Calculations on HfGeO₄ in I4₁/amd with PBEsol yield a lowest ω_opt(Γ) (< 0 if imaginary) of 104.9 cm^-1.

With PBEsol, we obtain for AlAgGeS₄ in C2 (remark: doubtful: it relaxed to a cell whose proportions differ from the given one's by over 8%) a conduction-band effective mass of 0.82 m0.

Calculations on Al₄Ni₃Ag in P4/mmm with rev-vdW-DF2 yield an atomic volume of 13 Å3/atom.

With GLLB-SC, we obtain for Ga₄AlNP₄ in P1 a calculated direct gap Eg,dir of 2.787 eV.

Calculations on Zn₃Co in I4/mmm (keeping the CoNi₃ lattice) with HISS yield a calculated band gap of 0.0 eV.

When SiC (β (3C), F-43m) is measured, the bulk modulus is 225 GPa (298 K, from elastic constants). With PBEsol, we obtain for SiC in Pnnm a B0 of 206 GPa.

Calculations on Mg2Ge2As3P in C2 with r²SCAN yield a density ρ of 3.899 g/cm3, a mean nearest-neighbour distance of 2.427 Å, a lattice constant a of 12.42 Å, a lattice constant b of 5.927 Å, a lattice parameter c of 5.885 Å and an angle between the a and c axes of the conventional cell of 117.8 degrees.

Calculations on LuCu6O8 in Fm-3m with r²SCAN yield a lattice constant a of 9.174 Å, a density ρ of 5.887 g/cm3 and a mean nearest-neighbour distance of 1.933 Å.

With r²SCAN, we obtain for Al7P2As3Sb2 in R3m a reciprocal of the direction-averaged inverse hole effective mass of 0.292 m0.

Calculations on Sn₂PtZrS₈ in C2/m with HSE06 yield a calculated band gap of 1.6 eV.

With MS2, we obtain for MoP2 in P6/mmm an atomic volume of 14 Å3/atom.

Calculations on Mg₃Zr₂Hf in I4/mmm with PET-OMAD-S (machine-learned potential) yield an atomic volume of 21 Å3/atom.

Calculations on Cs2ScAlC4O12 in P-1 with SevenNet-0 (machine-learned potential) yield an atomic volume of 15 Å3/atom.

Calculations on SiC2N4 in Pn-3m (+3.6% biaxial strain in the (111) plane, other dimensions held) with DD-PBE0 (remark: doubtful: the step to a band edge, which was taken from another method's bands, may not hold here) yield a calculated band gap of 7.2 eV.

With r²SCAN, we obtain for Re₂Y₂CSi₂ in C2/m (P = 12 GPa) a DOS near EF (about ±0.2 eV) of 0.489 states/eV per atom.

Calculations on CS₂ in Pa3̄ with rVV10 yield an enthalpy of formation of 1.4 eV/atom.

With SG4, we obtain for Au₃Cu₂La₂ in C2/m (P = 2 GPa) a DOS near EF (about ±0.2 eV) of 0.602 states/eV per atom.

With PBEsol, we obtain for AlIn₂B₂N₅ in R3m a conduction-band effective mass of 0.21 m0.

With AM05, we obtain for Nb2Ta4Mo3 in P-3m1 a DOS near EF (about ±0.2 eV) of 0.900 states/eV per atom.

Calculations on Ag₅MgSr in I4̄m2 (+1% isotropic strain within the (001) plane) with PET-MAD-S 1.6 (machine-learned potential) yield an energy relative to the unstrained structure of 1.663 meV atom⁻¹ and a ⟨σ∥⟩ (tension positive) of 1.265 GPa.

Calculations on AlGa₂PAs₂ in P3m1 (P = 3 GPa) with mTASK yield a calculated direct gap Eg,dir of 2.311 eV.

With r²SCAN, we obtain for ZnPb₂Ge₂O₇ in P4̄2₁m (P = 6 GPa) an atomic volume of 14 Å3/atom.

With r²SCAN, we obtain for AuSi4As2 in C2/m (on the lattice of AuSi4P2) a mean nearest-neighbour distance of 2.364 Å and a mean bond length between the As site and its 5 nearest neighbours of 2.499 Å.

Measurements on CdGeP2 (I-42d) find a band gap of 1.8 eV. Calculations on CdGeP2 in P-4m2 with HSE06 yield a calculated band gap of 0.5 eV.

Calculations on Na₂H₄InO₄Br in P4/nmm with HSE06 yield a calculated band gap of 4.8 eV.

With SevenNet-l3i5 (machine-learned potential), we obtain for Gd4PtHg2Ga in Pmmm an atomic volume of 25 Å3/atom.

Calculations on Zn₂SeS in P4̄m2 with r²SCAN yield an enthalpy of formation of -0.9 eV/atom.

With PBEsol, we obtain for Hg₅Mg₃S₈ in R3m an atomic volume of 24 Å3/atom.

Calculations on GePb₁₀C₃ in R3m with PET-MAD-S 1.6 (machine-learned potential) (remark: doubtful: it includes the strain energy of another functional's geometry) yield an enthalpy of formation of 0.9 eV/atom.

With r2SCAN+rVV10, we obtain for CrCu₂Se₄ in Ama2 a magnetic moment of 0.1 μ_B/atom.

With TASK, we obtain for NiLuLiSi in F4̄3m a conduction-band effective mass of 0.60 m0.

With HSE06, we obtain for Ga₃InN₃As in R3m a calculated band gap of 0.0 eV.